DFT results

compound	space group	case	functional	remark	result	experimental value
B1 rubidium bromide	-	structure relaxed with r2SCAN+rVV10	QSGW with the vertex	-	calculated least direct gap 7.63 eV	band gap = 7.7 eV (single crystal)
Sr2Nb2O7 (strontium pyroniobate)	Cmc2_1	-	HSEsol	-	calculated least direct gap 4.27 eV	band gap = 3.9 eV (layered perovskite)
geikielite (MgTiO3)	R-3	-	PBE	-	bulk modulus 160 GPa	bulk modulus = 161 GPa (single crystal, high-pressure single-crystal X-ray diffraction)
Ba2YGaTe5	Cmc21	-	LDA	-	calculated band gap 0.27 eV	band gap = 1.08 eV (powder, diffuse reflectance)
GaCl3 (gallium chloride)	C2/m	-	optB86b-vdW	-	formation energy -1.25 eV per atom	formation enthalpy = -525 kJ/mol (298 K, thermochemical tables)
Tl4CdI6	P4/mnc	-	PBE	-	lattice constant a 9.486 Å; lattice constant c 9.932 Å	a = 9.232, c = 9.601 Å (293 K, diffraction)
AlB2-type manganese diboride	-	-	AM05	-	lattice constant a 2.985 Å; lattice constant c 2.864 Å	a = 3.007, c = 3.037 Å (diffraction)
RbInS2	C2/c	-	r2SCAN+rVV10	-	calculated least direct gap 2.69 eV	-
KYbW2O8	C2/c	-	MS2	-	volume 12.9 Å³ per atom	-
YB4 (yttrium tetraboride)	P4/mbm	-	PBEsol	-	formation energy -0.62 eV per atom	formation enthalpy = -0.5425 eV/atom (UB4 type, 298 K, reaction calorimetry with Pt)
trigonal caesium nitrate	-	-	PET-MAD (a learned potential that was trained on r2SCAN), at its own relaxed structure and not DFT's	-	volume 17.7 Å³ per atom	volume = 17.70 Å³/atom (diffraction)
rock-salt TmAs	Fm-3m	-	HSE06+D3	-	formation energy -1.82 eV per atom	formation enthalpy = -72.8 kcal/mol (NaCl structure)
CaFeSi2O6	C2/c	-	HSEsol	-	calculated band gap 3.32 eV	-
magnetite (triiron tetraoxide)	-	-	revPBE	-	volume 10.8 Å³ per atom	volume = 10.53 Å³/atom (8 K, diffraction)
wurtzite ZnO	P63mc	-	PBE	-	calculated least direct gap 0.74 eV	band gap = 3.2 eV (300 K)
WCl6 (tungsten(VI) chloride)	R-3	-	r2SCAN+D3	-	calculated band gap 1.88 eV	-
Sr2AlNbO6 (strontium aluminum niobate)	Fm-3m	-	HSEsol	of the electrons alone, at long wavelengths	refractive index 2.01; birefringence 0.000	-
Heusler Ni2MnSn	Fm-3m	-	rev-vdW-DF2	-	spin moment of Ni 0.23 μB; spin moment of Mn 3.48 μB	-
α-caesium antimony chloride	P321	-	BLYP	-	volume 40.2 Å³ per atom	volume = 33.68 Å³/atom (diffraction)
tetragonal sodium tetrathiophosphate	P-42_1c	-	B3LYP	-	calculated least direct gap 3.80 eV	band gap = 4.05 eV (powder, UV-vis diffuse reflectance)
ScAu	Pm-3m	-	LAK	-	volume 20.1 Å³ per atom	volume = 19.14 Å³/atom (diffraction)
AlTi4N3	P63/mmc	-	revTPSS	-	bulk modulus 209 GPa	bulk modulus = 216 GPa (MAX phase)
CoSn-type RhPb	-	-	PBEsol	-	volume 20.6 Å³ per atom	volume = 20.61 Å³/atom (diffraction)
rocksalt europium monotelluride	Fm-3m	-	r2SCAN	without LO-TO splitting	highest zone-center phonon frequency 110 cm⁻¹	EuTe (Fm-3m): highest zone-centre phonon = 109.5 cm⁻¹ (film, 5 K, far-infrared transmission)